Computed values

| Formula | Symmetry | System | Theory | Result | expt. |
|---|---|---|---|---|---|
| In2TeS4 | C2/m, monoclinic | (001) plane strained biaxially by -0.75% | DFT (LDA) | volume 24 Å^3/atom | - |
| Ti2TaCu6 | P6/mmm, hexagonal | - | mBEEF | near-Fermi-level density of states (DOS, window half-width ≈ 0.2 eV) 0.479 states/eV per atom | - |
| rock-salt ScSe | Fm-3m | - | DFT (PBEsol) | volume 20 Å^3/atom | volume 20.09 Å³/atom (diffraction) |
| Ga2AlBSb4 | P3m1 | - | hybrid DFT (HSE06) | formation energy from the elements 0.0 eV/atom | - |